First-principles data

hybrid DFT (HSE06) gives Fe8SbAs2P [Imm2, orthorhombic] (remark: doubtful: the cell isn't fully relaxed) an atomic volume of 15.2 Å3/atom. GFN1-xTB (tight binding) gives PbGe5C2 [Pmm2, orthorhombic] an atomic volume of 19.4 Å3/atom. DFT (r2SCAN) gives K2SF6 [Fm-3m, cubic] an atomic volume of 15.0 Å3/atom. PET-OMAD-S (machine-learned potential) predicts that Ga3P2As [C2/m] has an atomic volume of 21.1 Å3/atom. HISS+SOC predicts that TaNbAs4 [Cm, monoclinic] (+1.5% uniaxial strain parallel to [001]) has an atomic volume of 17.8 Å3/atom. hybrid DFT (HSE06) predicts that SiC [P3m1, trigonal] (+3% uniaxial strain parallel to [11-20]) has an atomic volume of 10.5 Å3/atom. When unstrained SiC (R3m) is measured, the volume is 10.33 Å³/atom (diffraction). DFT (r2SCAN) predicts that TaTiNb4Si4 [P4/m, tetragonal] has an atomic volume of 15.7 Å3/atom. PET-OMat-S (machine-learned potential) predicts that In4N3P [P3m1, trigonal] has an atomic volume of 18.4 Å3/atom.